DFT results

As measured, CaZrO3 (Pm-3m) has a = 4.02 Å (diffraction). As measured, CaZrO3 (perovskite type, Pnma) has a density of 4.621 g/cm³ (X-ray cell volume).
Q: What does HSE06 give for cubic calcium zirconate in Pm-3m?
A: The volumetric mass density is 4.312 g/cm³, the mean nearest-neighbour distance is 2.221 Å, the length of lattice vector a is 4.102 Å and the mean distance between the zirconium site and the 6 closest atoms is 2.051 Å.

Q: What does r2SCAN+rVV10 give for Ge2H12B2N2 in P2_1/c?
A: The volumetric mass density is 2.030 g/cm³, the mean nearest-neighbour distance is 1.256 Å, the length of lattice vector a is 4.466 Å, the b-axis lattice constant is 7.628 Å, the cell length c is 10.82 Å and the conventional unit cell angle β is 113.3 degrees.

Q: What does PBEsol give for CaGdIrPt in Amm2?
A: The volumetric mass density is 11.25 g/cm³, the mean nearest-neighbour distance is 2.802 Å, the length of lattice vector a is 4.157 Å, the b-axis lattice constant is 3.884 Å, the cell length c is 10.69 Å and the mean distance between the gadolinium site and the 7 closest atoms is 2.972 Å.

Q: What does HSE06+D3 give for helium in Fm-3m (remark: doubtful: two programs disagree under rVV10)?
A: The volumetric mass density is 0.519 g/cm³, the mean nearest-neighbour distance is 2.626 Å, the length of lattice vector a is 3.714 Å and the mean distance between the helium site and the 12 closest atoms is 2.626 Å.

Task: estimate the r2SCAN result for Zr2PbP in P6_3/mmc.
Answer: volumetric mass density 7.992 g/cm³, mean nearest-neighbour distance 2.701 Å, length of lattice vector a 3.716 Å, cell length c 14.62 Å and mean distance between the lead site and the 6 closest atoms 3.108 Å

Q: What does r2SCAN give for indium bismuthide in P-6m2?
A: The volumetric mass density is 9.030 g/cm³.

Q: What does PBEsol give for CsSe3 in P-1?
A: The volumetric mass density is 4.536 g/cm³, the mean nearest-neighbour distance is 2.675 Å, the length of lattice vector a is 4.690 Å, the b-axis lattice constant is 9.776 Å, the cell length c is 11.87 Å and the average distance from the Se site to its first coordination shell is 2.380 Å.

Task: estimate the r2SCAN+rVV10 result for SnZn7Se4Te4 in Pm.
Answer: volumetric mass density 6.564 g/cm³, mean nearest-neighbour distance 2.647 Å, length of lattice vector a 7.955 Å, b-axis lattice constant 3.939 Å, cell length c 11.98 Å and conventional unit cell angle β 109.0 degrees

Q: What does r2SCAN give for MoCr4Al in F-43m?
A: The volumetric mass density is 7.234 g/cm³, the mean nearest-neighbour distance is 2.511 Å, the length of lattice vector a is 6.723 Å and the mean distance between the molybdenum site and the 16 closest atoms is 2.818 Å.

Task: estimate the r2SCAN result for Hf3Sn in Pm-3m.
Answer: volumetric mass density 12.67 g/cm³, mean nearest-neighbour distance 3.118 Å, length of lattice vector a 4.410 Å and mean distance between the hafnium site and the 12 closest atoms 3.118 Å

Q: What does PBEsol give for Mn12Si5 in R32?
A: The volumetric mass density is 6.952 g/cm³, the mean nearest-neighbour distance is 2.326 Å, the length of lattice vector a is 6.585 Å, the cell length c is 15.26 Å and the average distance from the Si site to its first coordination shell is 2.478 Å.

Task: estimate the PBEsol result for CoSeS in Pmn2_1 (opposite spins on successive (110) layers).
Answer: volumetric mass density 6.252 g/cm³ and mean nearest-neighbour distance 2.271 Å

Q: What does PBEsol give for NbPt2Ni in I4/mmm?
A: The volumetric mass density is 15.72 g/cm³, the mean nearest-neighbour distance is 2.710 Å, the length of lattice vector a is 3.833 Å, the cell length c is 7.789 Å and the mean distance between the niobium site and the 12 closest atoms is 2.725 Å.

Q: What does PBEsol give for CsTmO2 in R-3m?
A: The volumetric mass density is 7.907 g/cm³, the mean nearest-neighbour distance is 2.469 Å, the length of lattice vector a is 3.473 Å, the cell length c is 20.13 Å and the mean distance between the cesium site and the 6 closest atoms is 3.021 Å.

When unstrained MnAl (τ (L1_0), P4/mmm) is measured, the density is 5.2 g/cm³.
Q: What does PBEsol give for manganese aluminum in Pm-3m (biaxially strained by +0.8% in the (001) plane)?
A: The volumetric mass density is 5.502 g/cm³, the mean nearest-neighbour distance is 2.523 Å, the shortest Al–neighbor distance in the first coordination shell is 2.523 Å, the maximum first-shell bond length around aluminum is 2.523 Å and the (001) out-of-plane strain is -1.707 %.

Q: What does r2SCAN give for PbMgSe2 in P4/mmm?
A: The volumetric mass density is 6.916 g/cm³, the mean nearest-neighbour distance is 3.045 Å, the length of lattice vector a is 3.572 Å, the cell length c is 14.66 Å and the mean distance between the magnesium site and the 10 closest atoms is 3.129 Å.

Q: What does HSE06 give for Ba2Cu2ZnO2S2 in I4/mmm?
A: The volumetric mass density is 5.976 g/cm³, the mean nearest-neighbour distance is 2.369 Å, the length of lattice vector a is 4.094 Å, the cell length c is 18.68 Å and the mean distance between the barium site and the 4 closest atoms is 2.714 Å.

Task: estimate the PBEsol result for Rb3ErV2O8 in P-3m1 (remark: not the ground state).
Answer: volumetric mass density 4.539 g/cm³, mean nearest-neighbour distance 1.986 Å, length of lattice vector a 5.951 Å, cell length c 7.794 Å and average distance from the Rb site to its first coordination shell 3.036 Å

Experiment gives Cu3AsS4 (enargite, Pmn21) a density of 4.45 g/cm³.
Task: estimate the PBEsol result for Cu3AsS4 in P-43m.
Answer: volumetric mass density 4.768 g/cm³, mean nearest-neighbour distance 2.359 Å, length of lattice vector a 5.157 Å and mean distance between the arsenic site and the 4 closest atoms 2.505 Å

Q: What does HSE06+D3 give for LiSbO2 in P2_1/m?
A: The volumetric mass density is 4.658 g/cm³, the mean nearest-neighbour distance is 1.921 Å, the length of lattice vector a is 5.182 Å, the b-axis lattice constant is 4.035 Å, the cell length c is 5.936 Å and the conventional unit cell angle β is 112.6 degrees.

Q: What does r2SCAN give for Cr3AlN2 in P6_3/mmc?
A: The volumetric mass density is 5.408 g/cm³, the mean nearest-neighbour distance is 2.127 Å, the length of lattice vector a is 2.899 Å, the cell length c is 17.80 Å and the average distance from the Cr site to its first coordination shell is 2.042 Å.

Q: What does r2SCAN give for La3RuSi in Pm-3m?
A: The volumetric mass density is 5.862 g/cm³, the mean nearest-neighbour distance is 2.906 Å, the length of lattice vector a is 5.368 Å and the mean distance between the silicon site and the 12 closest atoms is 3.795 Å.

Task: estimate the HSE06 result for PbMg3SeTe3 in Pmm2.
Answer: volumetric mass density 4.401 g/cm³, mean nearest-neighbour distance 2.733 Å, length of lattice vector a 4.654 Å, b-axis lattice constant 9.094 Å, cell length c 6.614 Å and mean distance between the magnesium site and the 4 closest atoms 2.773 Å

Task: estimate the PBEsol result for TiMnFePt in Pmmm.
Answer: volumetric mass density 11.06 g/cm³, mean nearest-neighbour distance 2.591 Å, length of lattice vector a 3.387 Å, b-axis lattice constant 3.921 Å, cell length c 3.999 Å and mean distance between the iron site and the 12 closest atoms 2.670 Å

Task: estimate the r2SCAN result for Sc6Sn2As in P-62m.
Answer: volumetric mass density 4.818 g/cm³, mean nearest-neighbour distance 2.883 Å, length of lattice vector a 7.722 Å, cell length c 3.885 Å and average distance from the Sc site to its first coordination shell 3.184 Å

Task: estimate the PBEsol result for CrNi2Sn in Pm-3m (remark: not the ground state).
Answer: volumetric mass density 8.937 g/cm³, mean nearest-neighbour distance 2.474 Å, length of lattice vector a 5.982 Å and mean distance between the tin site and the 8 closest atoms 2.718 Å

Q: What does r2SCAN give for Ta5Ir4Pd in P4/mmm?
A: The volumetric mass density is 18.53 g/cm³, the mean nearest-neighbour distance is 2.795 Å, the length of lattice vector a is 2.855 Å, the cell length c is 19.57 Å and the mean distance between the tantalum site and the 12 closest atoms is 2.826 Å.

Q: What does r2SCAN give for BaSrAu2S2Cl2 in P4mm?
A: The volumetric mass density is 6.375 g/cm³, the mean nearest-neighbour distance is 2.758 Å, the length of lattice vector a is 4.621 Å, the cell length c is 9.197 Å and the mean distance between the chlorine site and the 8 closest atoms is 3.130 Å.

Task: estimate the r2SCAN result for MgSc3O in Cmmm.
Answer: volumetric mass density 3.172 g/cm³, mean nearest-neighbour distance 2.395 Å, length of lattice vector a 6.410 Å, b-axis lattice constant 12.83 Å, cell length c 4.460 Å and shortest interatomic distance involving Sc 2.201 Å

Q: What does r2SCAN give for Sc3TiAl2O9 in P-3m1?
A: The volumetric mass density is 4.137 g/cm³, the mean nearest-neighbour distance is 1.926 Å, the length of lattice vector a is 5.198 Å, the cell length c is 6.530 Å and the mean distance between the scandium site and the 12 closest atoms is 2.608 Å.

Q: What does r2SCAN give for Sr2MoCdO6 in Fm-3m?
A: The volumetric mass density is 5.755 g/cm³, the mean nearest-neighbour distance is 2.133 Å, the length of lattice vector a is 8.211 Å and the mean distance between the molybdenum site and the 6 closest atoms is 1.903 Å.

Q: What does PBEsol give for NbHfCN in R3m?
A: The volumetric mass density is 10.97 g/cm³, the mean nearest-neighbour distance is 2.228 Å, the length of lattice vector a is 3.164 Å, the cell length c is 15.58 Å and the mean distance between the niobium site and the 6 closest atoms is 2.234 Å.